crystal & space group & case & functional & remark & result & observed \\
\hline
Mg6Ga3SiGe2 & C2 & - & HSE06 & - & density of states within about 0.4 eV of the Fermi level 0.170 states/eV per atom; energy of mixing from Mg2GaSi and Mg2GaGe in the Amm2 structure 0.261 meV/atom & - \\
aluminum diboride (AlB2) & P6/mmm & +1% uniaxial deformation along [0001] & MACE-MPA-0 (machine-learned potential) & without LO-TO splitting & highest zone-center phonon frequency 644 cm⁻¹ & unstrained AlB2 (hexagonal AlB2-type, P6/mmm): highest zone-centre phonon = 980 cm⁻¹ (Raman scattering) \\
KTO (KTaO3) & R-3 & - & DSH & - & theoretical smallest direct gap 8.074 eV & KTaO3 (Pm-3m): smallest direct gap = 4.35 eV (single crystal, spectroscopic ellipsometry) \\
MgSc2GeO6 & R-3 & - & PET-OMat-S (machine-learned potential) & - & bulk modulus 132 GPa & - \\
CdZn3S3Se & R3m & - & B3PW91 & - & theoretical smallest direct gap 2.647 eV & - \\
ditungsten nitride (W2N) & R-3m & P = 8 GPa & PET-OMat-S (machine-learned potential) & - & lowest optical phonon at the zone centre (negative if imaginary) 125.5 cm⁻¹ & - \\
Sr-Ru-Ir compound Sr8RuIr3 & Pm-3m & - & HSE06 & doubtful: the cell and its end members may not have kept one structure & energy of mixing from Sr2Ir and Sr2Ru in the Fm-3m structure -0.890 meV/atom & - \\
PoGa2Se4 & I4/m & - & LDA & without LO-TO splitting & highest zone-center phonon frequency 286 cm⁻¹ & - \\
SrOBr & C2/m & P = 3 GPa & HSE06+D3 & without LO-TO splitting & highest zone-center phonon frequency 908 cm⁻¹ & - \\
AlB2N2P & I-4m2 & - & r2SCAN & - & lattice constant a 2.980 Å; lattice constant c 12.63 Å; density 3.184 g/cm³; mean distance to the nearest neighbour 1.774 Å; shortest distance from P to its first shell of neighbours 1.905 Å; longest distance from P to its first shell of neighbours 1.905 Å & - \\
PdIrGeSi & Cmmm & - & HSE06 & - & formation energy -0.36 eV per atom & - \\
scandium gallium aluminum nitride ScGaAlN3 & P3m1 & +0.5% uniaxial deformation along [1-100] & r2SCAN & without LO-TO splitting & highest zone-center phonon frequency 723 cm⁻¹ & - \\
Mg-Ni-Al compound MgNi2Al & Fm-3m & - & PBEsol & - & volume 12.5 Å³ per atom & - \\
D022 TaNi3 & - & (001) biaxial strain, ε = -2.4% & EAM (force field) & without LO-TO splitting & highest zone-center phonon frequency 296 cm⁻¹ & - \\
ZnSiSe3 & R-3 & - & PBEsol & - & formation energy -0.38 eV per atom & - \\
HfTiCN & R3m & on the lattice of VTiCN & vdW-DF2 & - & density of states within about 0.2 eV of the Fermi level 0.259 states/eV per atom; mean Fermi velocity 7.386 10⁵ m/s; Drude plasma energy (mean over directions) 6.770 eV; Drude plasma energy (in the basal plane) 6.699 eV; Drude plasma energy (along c) 6.910 eV; resistivity times mean free path, ρλ (mean over directions) 8.629 10⁻¹⁶ Ω m² & - \\
Ga2MoWO8F2 & P-4m2 & -1.6% uniaxial strain along [100] & PET-OMat-S+D3(BJ) (machine-learned potential) & - & volume 13.4 Å³ per atom & - \\
GaClBrI & P21/m & - & rVV10 & doubtful & hole mass (harmonic mean over directions) 1.913 m_e & - \\
Zr3SiC & Pm-3m & - & PBEsol & - & bulk modulus 151 GPa & - \\
cadmium mercury tin sulfide Cd3HgSn4S4 & Cm & - & WC & - & theoretical band gap 0.00 eV & - \\
sodium titanium tungsten nitride Na2TiWN4 & I-4 & - & MACE-MPA-0 (machine-learned potential) & - & elastic constant C44 40.92 GPa; highest zone-centre vibration of the computed cell 903.0 cm⁻¹; Poisson's ratio (Hill average) 0.264; longitudinal speed of sound in a polycrystal 4.470 km/s; transverse speed of sound in a polycrystal 2.532 km/s; elastic Debye temperature 339.7 K & - \\
RbKTe & P4/nmm & - & r2SCAN & without LO-TO splitting & highest zone-center phonon frequency 141 cm⁻¹ & - \\
BaLi2Se2 & I4/mmm & - & PET-OMAD-S (machine-learned potential) & - & lowest optical phonon at the zone centre (negative if imaginary) 68.68 cm⁻¹ & - \\
PZO (PbZrO3) & P2_1/m & P = 16 GPa & HSE06 & - & theoretical smallest direct gap 3.936 eV & - \\